{"formula": "Mg2OsH6", "sg": "Fm-3m", "case": "ε_biax = +1.5% in the (111) plane", "xc": "GW (G0W0 from PBE)", "calculated band gap [eV]": 4.61}
{"formula": "Ti2Nb3N5", "sg": "P-6m2", "xc": "PET-OMat-S (machine-learned potential)", "average volume per atom [Å³/atom]": 10.6}
{"formula": "CoNi3Cu2Sn2", "sg": "Pm", "case": "+1.6% biaxial strain in the (010) plane", "xc": "PBEsol", "lattice constant a [Å]": 4.681, "b-axis lattice constant [Å]": 4.164, "unit-cell parameter c [Å]": 5.332, "calculated density [g/cm^3]": 9.580, "mean distance to the closest neighbouring atom [Å]": 2.559, "d_min(Sn–first shell) [Å]": 2.613}
{"formula": "alpha-PbO", "sg": "P4/nmm", "case": "+2.25% biaxial strain in the (001) plane", "xc": "vdW-DF-cx", "calculated lowest direct band-gap energy E_dir [eV]": 2.035, "observed": "unstrained PbO (P4/nmm): smallest direct gap = 2.84 eV (300 K, optical absorption)"}
{"formula": "Sr2SbNbTe6", "sg": "P-3m1", "xc": "PBEsol", "lattice constant a [Å]": 7.380, "unit-cell parameter c [Å]": 7.163, "calculated density [g/cm^3]": 5.679, "mean distance to the closest neighbouring atom [Å]": 2.959}
{"formula": "Nb4C3", "sg": "R3m", "xc": "PBEsol", "average volume per atom [Å³/atom]": 12.2}
{"formula": "YSi2TaO8", "sg": "I-4m2", "case": "uniaxial strain ∥ [100]: +1%", "xc": "PBE", "unit-cell parameter c [Å]": 5.971, "calculated density [g/cm^3]": 5.527, "mean distance to the closest neighbouring atom [Å]": 1.733, "d_min(Ta–first shell) [Å]": 2.112, "d_max from Ta to its first coordination shell [Å]": 2.183, "mean transverse normal strain [%]": -0.153}
{"formula": "Al3Sb2As", "sg": "P3m1", "xc": "PBE", "average volume per atom [Å³/atom]": 27.9}
{"formula": "Ge4Si", "sg": "Imma", "case": "-2% biaxial strain in the (010) plane", "xc": "PBEsol", "remark": "doubtful: the gap is so narrow that the bands may be crossed or inverted", "calculated band gap [eV]": 0.10, "observed": "unstrained Ge0.8Si0.2 (alloy, Fd-3m): band gap = 0.86 eV (single crystal)"}
{"formula": "SnZnS2", "sg": "R3m", "case": "ε_biax = +1.2% in the (0001) plane", "xc": "rev-vdW-DF2", "lattice constant a [Å]": 3.880, "calculated density [g/cm^3]": 4.103, "mean distance to the closest neighbouring atom [Å]": 2.453, "d_min(S–first shell) [Å]": 2.277, "d_max from S to its first coordination shell [Å]": 2.629}
{"formula": "LaAu2", "sg": "Imma", "xc": "PBEsol", "average volume per atom [Å³/atom]": 22.9}
{"formula": "zinc silicon nitride", "sg": "R3m", "xc": "PBE+D3", "directionally averaged hole effective mass (harmonic mean) [m₀]": 0.622}
{"formula": "LiAsSe2", "sg": "Cc", "xc": "PBE+D2", "ΔH_f [eV per atom]": -0.64}
{"formula": "Ge2SnZrO6", "sg": "Fm-3m", "xc": "PBEsol", "remark": "doubtful", "directionally averaged hole effective mass (harmonic mean) [m₀]": 1.536}
{"formula": "Ir2Ni2SiGe3", "sg": "Pm", "xc": "PBEsol", "lattice constant a [Å]": 5.419, "b-axis lattice constant [Å]": 3.464, "unit-cell parameter c [Å]": 5.953, "calculated density [g/cm^3]": 11.11, "mean distance to the closest neighbouring atom [Å]": 2.370, "β (conventional cell) [degrees]": 90.25}
{"formula": "TiVO4", "sg": "Cmmm", "case": "at the lattice parameters of HfVO4", "xc": "PBE", "mean distance to the closest neighbouring atom [Å]": 2.006, "avg. NN distance at the Ti site (6 neighbors) [Å]": 2.039}
{"formula": "NbMoCN", "sg": "C2", "case": "ε_biax = -3% in the (001) plane", "xc": "PBEsol", "average volume per atom [Å³/atom]": 10.0}
{"formula": "Rb4MnNi3F12", "sg": "R-3m", "xc": "r2SCAN", "magnetization M [μ_B/atom]": 0.05}
{"formula": "niobium phosphide", "sg": "P63/mmc", "xc": "PET-MAD-S 1.6 (machine-learned potential)", "bulk modulus [GPa]": 171, "observed": "NbP (I41md): bulk modulus = 207 GPa (synchrotron XRD in a diamond anvil cell)"}
{"formula": "γ-Ge3N4", "sg": "Fd-3m", "case": "+2% biaxial strain in the (111) plane", "xc": "PET-OMat-S (machine-learned potential)", "strain energy E_s [meV atom⁻¹]": 12.87, "half-trace of the in-plane stress tensor (compression negative) [GPa]": 9.653}
{"formula": "MnZn5O6", "sg": "P3m1", "case": "uniaxial strain ∥ [11-20]: +1.5%", "xc": "PET-OMat-S (machine-learned potential)", "strain energy E_s [meV atom⁻¹]": 1.026, "uniaxial stress σ (positive in tension) [GPa]": 1.720}
{"formula": "MgCdZn8Se10", "sg": "P3m1", "case": "ε_biax = +1.5% in the (10-10) plane", "xc": "PET-OMAD-S (machine-learned potential)", "average volume per atom [Å³/atom]": 23.7}
{"formula": "HfSiC2", "sg": "P3m1", "case": "ε_biax = -1.5% in the (11-20) plane", "xc": "LDA", "electron band mass [m₀]": 0.51}
{"formula": "orthorhombic SiSe2", "sg": "Ibam", "case": "+1.5% biaxial strain in the (001) plane", "xc": "LDA", "remark": "doubtful: it relaxed to a cell whose proportions differ from the given one's by over 8%; without LO-TO splitting", "highest phonon wavenumber at q = 0 (without LO–TO splitting) [cm-1]": 499, "observed": "unstrained SiSe2 (bulk chain structure of edge-sharing tetrahedra, Ibam): highest zone-centre phonon = 515 cm⁻¹ (Raman)"}